DFT results

Formula & Space group & System & Theory & Remark & Result & experimental value \\
\hline
SnPbO2 & Pm & 1 + 1 superlattice & GLLB-SC & doubtful & CBM effective mass 0.34 m0 & - \\
Zn2GaMg & No. 12 & - & HSE06 & - & enthalpy of formation -0.02 eV per atom & - \\
MgIrRuCoC & Pmmm & 3 + 3 superlattice & HSE03 & - & DOS near E_F (about ±0.4 eV) 0.380 states/eV per atom & - \\
Nb2Mo4Co3Ru3 & No. 25 & 2:2 superlattice & PBEsol & - & DOS near E_F (about ±0.4 eV) 1.080 states/eV per atom; spin polarization near the Fermi level -3.17 % & - \\
chalcopyrite magnesium germanium arsenide & - & - & PET-MAD-S 1.6 (machine-learned potential) & - & volume 24.8 Å3/atom & - \\
BaCaPt4Bi2Sb2 & Pm & 1 + 1 superlattice & PBEsol & - & enthalpy of formation -0.68 eV per atom & - \\
Cd4SeTe3 & R3m & - & CAM-B3LYP & doubtful: the k-mesh, or the interpolation on it, may be too coarse & E_onset (α = 10 μm⁻¹) 3.943 eV & - \\
aluminum antimonide (AlSb) & No. 136 & - & r²SCAN & - & volume 31.1 Å3/atom & AlSb (F-43m): volume 28.86 Å³/atom (diffraction) \\
K2ScInO4 & No. 164 & 1:1 superlattice & MGGAC & - & hole effective mass (harmonic mean over directions) 1.289 m0; median photon energy of the optical transitions 9.325 eV & - \\
Fe2PtPdSi2 & P4mm & - & rSCAN & doubtful: it includes the strain energy of another functional's geometry & enthalpy of formation -0.37 eV per atom & - \\
Sr4Pt2AuZn & No. 187 & - & HSE06 & doubtful: it includes the strain energy of another functional's geometry & enthalpy of formation -0.62 eV per atom & - \\
NaBC & No. 194 & - & r²SCAN & doubtful & CBM effective mass 0.42 m0 & - \\
SrNiPtGe & P2/c & 2 + 2 superlattice & SOGGA & - & DOS near E_F (about ±0.4 eV) 0.527 states/eV per atom & - \\
Rb2MnBr2Cl2 & No. 139 & 1:1 superlattice & LDA & not the ground state & Poisson's ratio from the Hill-averaged bulk and shear moduli 0.368; longitudinal acoustic velocity (polycrystalline average) 3.268 km s⁻¹; transverse sound velocity v_t of the polycrystalline aggregate 1.491 km s⁻¹; Debye temperature Θ_D from the average sound velocity 164.5 K & - \\
TaWAs2 & No. 14 & 2:2 superlattice & PET-OMat-S (machine-learned potential) & - & volume 17.3 Å3/atom & - \\
Zr2Co & I4/mmm & - & WC & - & magnetization M 0.21 Bohr magnetons per atom & - \\
YSc2Pd3 & No. 123 & - & MACE-MPA-0 (machine-learned potential) & - & enthalpy of formation -0.89 eV per atom & - \\
Sc3C & R-3m & - & PBEsol & - & a 3.278 Å; c lattice constant 24.64 Å; theoretical density 3.191 g/cc; mean nearest-neighbour (NN) spacing 2.510 Å; average bond length from C to its 6 closest atoms 2.254 Å & - \\
CuPtAl3 & No. 13 & 2:2 superlattice & r²SCAN & - & volume 15.4 Å3/atom & - \\
ZrTiMn2Co2 & Imm2 & 1 + 1 superlattice & PBEsol & - & volume 12.8 Å3/atom & - \\
potassium peroxide (KO) & No. 64 & - & mBEEF & - & volume 19.7 Å3/atom & volume 19.10 Å³/atom (diffraction) \\
CaAg2Ge2 & No. 139 & - & r²SCAN & - & theoretical density 6.539 g/cc; mean nearest-neighbour (NN) spacing 2.674 Å; a 4.317 Å; c lattice constant 10.93 Å; average bond length from Ca to its 16 closest atoms 3.381 Å & a = 4.33, c = 10.93 Å (diffraction) \\
YLuAg2Te4 & P-3m1 & 2 + 2 superlattice & PBEsol & - & enthalpy of formation -0.86 eV per atom & - \\
HfZr2AlN & No. 63 & - & PBEsol & - & enthalpy of formation -1.05 eV per atom & - \\